Ge3SSe3Sn [Pm, no. 6] | HSE06@PBE | calculated band gap 1.13 eV
MoO4Sr2 [I4/mmm, no. 139], fixed Sr2MnO4 cell | DFT (r2SCAN) | calculated band gap 0.00 eV; vs experimental value: unstrained MoO4Sr2 (I4/mmm): band gap 0 eV (a metal, no gap)
Mg4O6SnZn [P2/m, no. 10], at 4 GPa | mBJ | calculated band gap 1.15 eV
MgO [P4_2/mnm, no. 136], +2% axial strain along [001] at fixed cross-section | PBE0@PBE | calculated band gap 5.66 eV; vs experimental value: unstrained MgO (Fm-3m): band gap 7.8 eV (direct)
HgZnTe2 [P3m1], -1.5% biaxial strain in the (0001) plane | DFT-LDA (remark: doubtful: the gap is so narrow that the bands may be crossed or inverted) | calculated band gap 0.11 eV
CdMnSeTe [Cm, no. 8], +1.5% uniaxial strain parallel to [100] | hybrid DFT (HSE06) | calculated band gap 1.54 eV
4H-CSi [P6_3mc, no. 186], +2% (11-20) biaxial strain | PBE0@PBE | calculated band gap 3.58 eV; vs experimental value: unstrained CSi (4H, P63mc): band gap 3.3 eV (approximate)
HgS3Se2Zn4 [Cm, no. 8] | HSE06@PBE | calculated band gap 1.12 eV
NaLiSiH6 [F-43m], +0.5% uniaxial strain along [111] | HSE06@PBE | calculated band gap 2.49 eV
CdS [P6_3mc, no. 186] | HSE06@PBE | calculated band gap 2.05 eV; vs experimental value: CdS (phase not stated): band gap 2.42 eV (direct, bulk)
ordered V5Sn1.5Si1.5 [P-62m, no. 189], -3.6% (10-10) biaxial strain | LDA (VWN) | calculated band gap 0.00 eV
ordered AlSe0.5S0.5 [P-6m2, no. 187], -2.25% (0001) biaxial strain, out-of-plane dimension fixed | GW (G₀W₀@PBE) | calculated band gap 2.13 eV